Calculated properties

When unstrained MnBaO3 (P63cm) is measured, the volume is 13.46 Å³/atom (diffraction). MACE-MPA-0 (machine-learned potential) predicts that low-temperature 2H-MnBaO<sub>3</sub> (-0.5% [0001] uniaxial strain) has a volume of 14.6 Å³ per atom.